DFT results

At the DFT-r2SCAN level, ordered Hf0.2Zr0.8 (I4/m) shows a resistivity from phonons at 300 K (in the basal plane) of 47.33 μΩ cm, a resistivity from phonons at 300 K (along c) of 48.23 μΩ cm, an electron-phonon coupling constant λ of 1.193 and an electrons' mean free path at 300 K of 1.772 nm.
According to r²SCAN+D3(BJ), Re3S4SeTe (Cm) has a formation energy of -0.4 eV per atom.
According to PET-OMat-S+D3(BJ) (machine-learned potential), ZrMo2O8 (P-3m1) has a volume of 17 Å³ per atom. In the lab, ZrMo2O8 (C2/c) shows a volume of 13.00 Å³/atom (diffraction).
According to MACE-MPA-0+D3(BJ) (machine-learned potential), GaBNAs (P-6m2) (remark: doubtful: it relaxed to a cell whose proportions differ from the given one's by over 8%) has a volume of 15 Å³ per atom.
According to MS-PBEl, BaS (P6_3/mmc) has a volume of 33 Å³ per atom. Experimentally, BaS (Fm-3m) has a volume of 32.58 Å³/atom (diffraction).
At the DFT-HSE06 level, HfVS2Se2 (C2/m) (remark: doubtful: it includes the strain energy of another functional's geometry) shows a formation energy of -1.2 eV per atom.
According to vdW-DF, ScAlN2 (P4/nmm) (remark: doubtful: it includes the strain energy of another functional's geometry) has a formation energy of -1.7 eV per atom.
According to DFT-PBEsol, MnAu3S4 (I-42m) has a density of states within about 0.4 eV of the Fermi level of 0.517 states/eV per atom, a spin polarisation near the Fermi level of 40.11 %, a highest zone-centre vibration of the computed cell of 383.0 cm⁻¹ and a largest spin moment on one atom of 2.135 μB.